Simulation summary

| compound | space group | system | theory | result | lab value |
|---|---|---|---|---|---|
| rhombohedral GeSi8C | R3m, no. 160 | same cell size and shape as SnSi8C | HSE | DOS within ~0.2 eV of EF 0.023 states/eV per atom | - |
| rhombohedral Al3Ga2P3As2 | R3m, no. 160 | under biaxial strain of -1% in the (0001) plane | GGA-PBEsol | static dielectric constant ε0 12 | - |
| trigonal Nb-Ru compound Nb2Ru | P-3m1, no. 164 | - | RPA@r2SCAN | E_f -0.3 eV atom⁻¹ | - |
| monoclinic Cd2GeO4 | C2/m, no. 12 | same cell size and shape as Cd2SnO4 | r²SCAN | calculated E_gap 0.6 eV | unstrained Cd2GeO4 (Pnma): band gap = 3.15 eV (powder, photoelectrolysis spectra) |
| tetragonal Ti-Ir compound Ti5Ir3 | P4/mmm, no. 123 | - | MACE-MPA-0 (machine-learned potential) | shear modulus (VRH average) 72.05 GPa; Hill-averaged Young's modulus 194.3 GPa; C11 291.5 GPa; C12 181.4 GPa; C13 174.8 GPa; C33 280.4 GPa | - |
| cubic Au-In compound AuIn2 | Fm-3m, no. 225 | - | PBEsol+D3 | lowest Γ-point phonon frequency excluding acoustic modes (imaginary reported as negative) 123.9 cm^-1 | - |
| monoclinic Co-Sn compound CoSn | P21/m, no. 11 | - | r²SCAN | lowest Γ-point phonon frequency excluding acoustic modes (imaginary reported as negative) 115.4 cm^-1 | - |
| MgZnSiO4 | Cmc21 | - | r2SCAN+D4 | electron effective mass m* 0.35 m0 | - |